formula, symmetry, system, functional, remark, result, expt.
monoclinic Rb2Zr3Te6, C2/m, -, r2SCAN+rVV10, -, density 5.27 g/cm³; energy above competing phases -9 meV/atom; cohesive energy 4.32 eV/atom; states at Fermi level 0.48 per eV per atom, -
cubic ordered Cd0.875Zn0.125Te, F-43m, silver replacing zinc, "the study of a defect (r2SCAN+rVV10, along one configuration coordinate)", -, "width of the defect's emission band at half its height, at 300 K 0.13 eV", -
rhombohedral HoBiTe3, R3m, -, HSE06+D3, -, density 7.91 g/cm³; energy above competing phases 21 meV/atom, -
orthorhombic NaBaCa, Imma, -, r2SCAN+rVV10, -, bulk modulus 11 GPa, -
Mn2Co3Si, P63/mmc, -, r²SCAN, -, largest atomic moment 3.73 μB; magnetisation 1.99 T; size of the spin polarisation at Fermi level 48 %; lead of parallel spins over the best other order 53 meV per magnetic atom, -
orthorhombic La3AlC3, Pmma, -, r2SCAN+rVV10, -, bulk modulus 65 GPa, -
Rb2HgGeTe4, I-42m, -, HSE, -, calculated least direct gap 1.33 eV; calculated band gap with spin-orbit coupling 0.81 eV, -
monoclinic BaPd(SeO3)2, C2/c, -, r2SCAN+rVV10, -, formation energy -1.43 eV per atom, -
monoclinic AgSbSO2F6, P2_1/c, -, HSE, -, calculated least direct gap 4.29 eV, -
monoclinic Ga2Se5, C2/m, -, r2SCAN+rVV10, -, density 4.97 g/cm³; energy above competing phases 33 meV/atom; cohesive energy 3.26 eV/atom, -
cubic Ac2ZnIn, Fm-3m, -, r²SCAN, the magnetic order is undecided, net magnetic moment 0.10 μB per atom, -
zinc-blende BP, F-43m, -, r²SCAN, -, density 2.97 g/cm³; cohesive energy 5.27 eV/atom, "density 2.966 g/cm³ (diamond-like), cohesive energy 5.14 eV per atom (with the zero-point energy taken out)"
(010)-oriented orthorhombic LaMg4Al2 surface, Cmmm, -, r²SCAN, -, work function 3.69 eV, -
cubic ordered Mg0.75Hg0.25S, P-43m, -, r²SCAN, -, depth of the self-trapped hole's level 1.17 eV; hole self-trapping energy 0.224 eV, -
Ni2NbAl, Fm-3m, -, r²SCAN, -, energy of the cheapest swap of two unlike atoms 1.35 eV, -
CuCrP2Se6, P21/c, -, HSE, -, calculated band gap 1.92 eV, -
(012)-oriented monoclinic ordered NiGe0.75Si0.25 surface, P2_1/m, -, RPBE, -, adsorption energy of H by RPBE -0.43 eV; adsorption energy of Cl by RPBE -1.25 eV; adsorption energy of H less that of Cl by RPBE 0.82 eV, -
Li3Nd3Te2O12, Ia-3d, -, r²SCAN, -, shear modulus 70 GPa; Young's modulus 176 GPa, -
monoclinic AgZnInTe3, Cm, -, HSE06+D3, -, net magnetic moment 0.00 μB per atom, -
monoclinic Mg(BF4)F, C2/c, -, r2SCAN+rVV10, -, depth of the self-trapped hole's level 4.03 eV; hole self-trapping energy 1.884 eV, -
tetragonal ScRhAl5, P4/mmm, hydrogen interstitial defect, r²SCAN, -, binding energy of one added H atom -0.58 eV; volume that one added H atom takes up 3.0 Å³; change of the cell's net moment with one H atom added 0.00 μB, -
orthorhombic Cu2ZnAlF7, Imma, -, r²SCAN, -, density 4.58 g/cm³; energy above competing phases 189 meV/atom; cohesive energy 4.13 eV/atom, -
rhombohedral InGe6Te8, R-3, -, optB88-vdW, -, density 5.65 g/cm³; energy above competing phases 95 meV/atom; states at Fermi level 0.43 per eV per atom, -
ZnSb4Te7, P-3m1, -, "the study of doping limits (r2SCAN+rVV10, against HSE06's band edges)", -, n-type doping limit below the conduction-band bottom 0.49 eV, -